DFT-PBE gives magnesium oxide (-2.4% biaxial strain in (001), no Poisson relaxation) an average nearest-neighbor distance of 2.072 angstrom, a minimum first-shell distance around Mg of 2.072 angstrom and a longest center-to-vertex distance in the Mg coordination polyhedron of 2.123 angstrom.
DFT-PBE gives La2YTi3O9 (space group P-3m1) (at 8 GPa) a volume change of -3.941 %.
DFT-PBEsol gives rhombohedral indium gallium antimonide (InGa4Sb5) (space group No. 160) (uniaxial strain ∥ [0001]: -1.5%, transverse dimensions constant) an energy difference ΔE with respect to the unstrained lattice of 2.194 meV per atom and an applied uniaxial stress (σ > 0 for tension) of -1.443 GPa.
DFT-PBEsol predicts that MgAl2ZrO6 (space group R32) has a calculated Eg of 3.7 eV.
PBE+D3(BJ) gives trigonal Al4Se3S (space group No. 156) a mh* (harmonic average over directions) of 0.463 m_e.
DFT-PBEsol gives tetragonal lead hafnium titanium oxide (Pb2HfTiO6) (space group No. 107) a calculated minimum direct band gap of 2.591 eV.
DFT-PBEsol predicts that NdPd2Si2 (space group I4/mmm) (+2.4% biaxial strain in the (001) plane, other dimensions held) has a calculated Eg of 0.0 eV.
PBE+U predicts that AgCoVO4 (space group Pnma) has a formation energy of -1.6 eV atom⁻¹.
DFT-PBEsol predicts that orthorhombic hafnium zirconium niobium oxide (HfZrNb2O8) (space group No. 25) (+0.5% (001) biaxial strain) has a longest center-to-vertex distance in the Nb coordination polyhedron of 2.373 angstrom and a lattice strain perpendicular to the (001) planes of -0.304 %.
r2SCAN+rVV10 gives trigonal Ge2Bi2Se5 (space group No. 164) a formation energy of -0.3 eV atom⁻¹.
optB88-vdW gives Ni2InBi (space group Pmm2) (at 4 GPa) an electronic DOS in a window of about ±0.2 eV centered on the Fermi energy of 0.417 states/eV per atom and an average electron speed at the Fermi level of 5.352 10⁵ m/s.
LAK predicts that monoclinic zirconium titanium silicide (ZrTi3Si4) (space group No. 6) (remark: doubtful: it includes the strain energy of another functional's geometry) has a formation energy of -0.7 eV atom⁻¹.
DFT-PBEsol gives orthorhombic Ti-Nb compound TiNb (space group No. 65) a volumetric mass density of 6.927 g cm⁻³, an average nearest-neighbor distance of 2.798 angstrom, a length of lattice vector a of 3.218 angstrom, a b-axis lattice constant of 4.581 angstrom, a lattice constant c of 4.579 angstrom and a smallest separation between any niobium atom and another atom of 2.798 angstrom.
DFT-r2SCAN predicts that trigonal Hf3S4Se2 (space group No. 164) has an electron band mass of 0.55 m_e.
PBE+D3(BJ) predicts that orthorhombic W2O3S3 (space group No. 35) has a formation energy of -1.1 eV atom⁻¹.
MACE-MPA-0 (machine-learned potential) predicts that ScLuGa2O6 (space group P-3m1) has a wavenumber of the lowest-lying optical phonon at the Brillouin zone centre (negative if imaginary) of 90.94 cm⁻¹.
mBJ predicts that monoclinic Cd6TeS2Se3 (space group No. 5) has a calculated Eg of 1.9 eV.
r2SCAN+SOC predicts that orthorhombic tungsten molybdenum nitride (WMoN2) (space group No. 25) (uniaxial strain ∥ [100]: +1.5%, transverse dimensions constant) has an electronic DOS in a window of about ±0.2 eV centered on the Fermi energy of 0.531 states/eV per atom and an average electron speed at the Fermi level of 5.209 10⁵ m/s.
PBE+D3(BJ) gives Sn5S3Se7 (space group Cm) a length of lattice vector a of 13.59 angstrom, a b-axis lattice constant of 3.790 angstrom, a lattice constant c of 14.45 angstrom, a volumetric mass density of 5.558 g cm⁻³, an average nearest-neighbor distance of 2.662 angstrom and a β (conventional cell) of 93.98 degrees.
HSE06@PBE predicts that monoclinic magnesium cadmium mercury telluride (Mg2CdHgTe4) (space group No. 8) has a calculated Eg of 1.6 eV.
DFT-PBEsol gives rhombohedral InAlPAs (space group No. 160) (-2% (10-10) biaxial strain) a volume of 23 A^3/atom.
MACE-MPA-0 (machine-learned potential) gives trigonal ruthenium cobalt nickel silicide (RuCoNiSi6) (space group No. 156) (+2.25% shear deformation between [0001] and [1-100]) an energy difference ΔE with respect to the unstrained lattice of 0.929 meV per atom and a τ_shear of 0.966 GPa.
DFT-PBE gives hexagonal tungsten nitride (W5N6) (space group No. 193) (cell parameters taken from Nb5N6) an electronic DOS in a window of about ±0.4 eV centered on the Fermi energy of 0.467 states/eV per atom.
DFT-PBE predicts that monoclinic Sn6As3I2Cl (space group No. 12) (at 0.5 GPa) has a length of lattice vector a of 7.454 angstrom, a b-axis lattice constant of 12.93 angstrom, a lattice constant c of 7.906 angstrom, a volumetric mass density of 5.634 g cm⁻³ and an average nearest-neighbor distance of 3.013 angstrom.
DFT-PBE gives tetragonal Sc2PN (space group No. 123) a volume of 15 A^3/atom.
DFT (LDA) predicts that KScNb2O6 (space group P4/mmm) (remark: doubtful: it includes the strain energy of another functional's geometry) has a formation energy of -2.9 eV atom⁻¹.
RPBE predicts that rhombohedral gold tin antimonide (Au4SnSb) (space group No. 146) has an electronic DOS in a window of about ±0.2 eV centered on the Fermi energy of 0.393 states/eV per atom.
DFT-r2SCAN gives copper an elastic stiffness constant C44 of 90.56 GPa. Experiment gives Cu (Fm-3m) a C44 of 75.6 GPa (single crystal, 293 K, adiabatic).
HSE06@PBE gives a sheet of SiPH6F (remark: doubtful) an electron affinity χ of 2.0 eV.
DFT-PBEsol predicts that cubic calcium titanium rhenium oxide (Ca2TiReO6) (space group No. 225) has a volume of 12 A^3/atom.
DFT-PBEsol predicts that rock salt strontium selenide (space group No. 225) has a volume of 30 A^3/atom. Experimentally, it has a volume of 30.23 Å³/atom (diffraction).
PET-MAD-S 1.6 (machine-learned potential) gives trigonal indium gallium aluminum nitride (InGaAlN3) (space group No. 156) (uniaxial strain ∥ [0001]: +3.6%, transverse dimensions constant) an energy difference ΔE with respect to the unstrained lattice of 16.85 meV per atom and an applied uniaxial stress (σ > 0 for tension) of 11.89 GPa.